First-principles data

SrAu2GeS2Se2 (P21212), P21212 order with 54% unlike pairs / PBEsol / energy of formation: -0.7 eV per atom
TlY2RbSe4 (P-6m2, no. 187), -1% biaxial strain parallel to (11-20) / PBEsol (remark: doubtful) / mean electron mass: 0.64 electron masses
Al5AsSe4 (Immm, no. 71) / r²SCAN / density: 4.453 g/cm³ / mean distance to the nearest neighbour: 2.655 Å / lattice constant a: 3.805 Å / lattice constant b: 5.379 Å / lattice constant c: 19.16 Å / mean distance from the Al site to its 6 nearest neighbours: 2.698 Å
ordered PbCdS0.5Se1.5 (Cm, no. 8), at 3 GPa / GLLB-SC / hole mass (harmonic mean over directions): 0.505 m_e
C6Br8O4 (P-1), at 3 GPa / r²SCAN+D4 / volume: 18 Å³ per atom
TiZr2Ge6 (C222, no. 21) / r²SCAN+SOC / density of states within about 0.2 eV of the Fermi level: 0.412 states/eV per atom
Ga4NiCo2Y (R-3m, no. 166) / LDA / density of states within about 0.2 eV of the Fermi level: 0.576 states/eV per atom
Ni3PtFe2Mn2 (C2/m, no. 12) / r²SCAN / energy of formation: -0.2 eV per atom
ordered Zr0.75Ti0.25Se2 (Cmmm, no. 65), +3% uniaxial strain parallel to [010] / sX-LDA / calculated band gap: 0.3 eV
C4H11NO2Te (Pmn21, no. 31), at 1.5 GPa / optB88-vdW / calculated smallest direct gap: 2.691 eV
Sn2Zn2SiO8 (C2/m, no. 12) / r²SCAN / energy of formation: -1.9 eV per atom
Al3Ga2O8 (C2/m, no. 12), -1.5% strain along [100], no Poisson relaxation / r²SCAN / density of states within about 0.4 eV of the Fermi level: 0.368 states/eV per atom / energy relative to the unstrained cell: 2.330 meV/atom / uniaxial stress, positive in tension: -4.792 GPa
SnGa4Ca5 (P4/mmm, no. 123) / r²SCAN+SOC (remark: doubtful: it includes the strain energy of another functional's geometry) / energy of formation: -0.5 eV per atom
CuHfF6 (R-3, no. 148) / PBEsol / density of states within about 0.4 eV of the Fermi level: 0.330 states/eV per atom / spin polarisation near the Fermi level: -99.64 % / largest spin moment on one atom: 0.776 μB
Cr5Ta4Ti (P4/mmm, no. 123) / vdW-DF2 / density of states within about 0.2 eV of the Fermi level: 1.254 states/eV per atom
LaCN2Cl (P21/m), -3.6% biaxial strain in the (001) plane / PBEsol (remark: without LO-TO splitting) / top optical phonon: 2118 cm⁻¹
Pt2AgAuGa4 (Pm), +2% biaxial strain in the (010) plane / r²SCAN+SOC / density of states within about 0.2 eV of the Fermi level: 0.224 states/eV per atom / mean in-plane stress, positive in tension: 2.468 GPa
ordered Mg2Sn0.5Si0.5O4 (P3m1, no. 156), +2% strain along [1-100], no Poisson relaxation / r²SCAN / mean electron mass: 0.45 electron masses
Al2Ga4N5P (Cm, no. 8), at 2 GPa / r²SCAN / median energy of the optical transitions: 7.162 eV
AlRhCo2 (P4/mmm, no. 123) / HSE06 / lowest optical phonon at the zone centre (negative if imaginary): 162.1 cm⁻¹
MgSiO3 (P21/c), +2% biaxial strain in the (100) plane / r²SCAN+D3(BJ) / volume: 11 Å³ per atom [experimental value: unstrained MgSiO3 (Pbca): volume = 10.40 Å³/atom (diffraction)]
SnAgFrCl2F4 (C2, no. 5) / r²SCAN / volume: 26 Å³ per atom
ordered Hf0.25Zr0.75O2 (C222, no. 21) / WC / calculated smallest direct gap: 3.885 eV
PdPt2Co5 (R3m, no. 160), nonmagnetic calculation / PBEsol / volume: 12 Å³ per atom
TiAu4 (I4/m), +1% biaxial strain in the (001) plane / PET-MAD-S 1.6 (machine-learned potential) / volume: 17 Å³ per atom
Hf4Fe3Zn (P4/mmm) / PBEsol (remark: doubtful) / density of states within about 0.2 eV of the Fermi level: 0.566 states/eV per atom
RhLaP (I41md, no. 109) / HSE12s / calculated band gap: 0.0 eV [experimental value: band gap = 0 eV (a metal, no gap)]
Rh2SrS6 (P-31m, no. 162) / HSE06 / density of states within about 0.2 eV of the Fermi level: 0.350 states/eV per atom
Sc2InS (R-3m), -1.5% uniaxial strain along [1-100] / r²SCAN / calculated band gap: 0.0 eV
RbBrCl2 (R-3m, no. 166), under biaxial strain of +2% in the (0001) plane, other dimensions fixed / HSE06 / calculated band gap: 3.8 eV
Pd2Ni3In2 (C2/m), +1.5% shear strain between [100] and [010] / HSEsol / density of states within about 0.2 eV of the Fermi level: 0.376 states/eV per atom / energy relative to the unstrained cell: 0.592 meV/atom / shear stress: 0.962 GPa
Co2PtGeSi2 (P4/mmm) / PBEsol / density of states within about 0.2 eV of the Fermi level: 0.668 states/eV per atom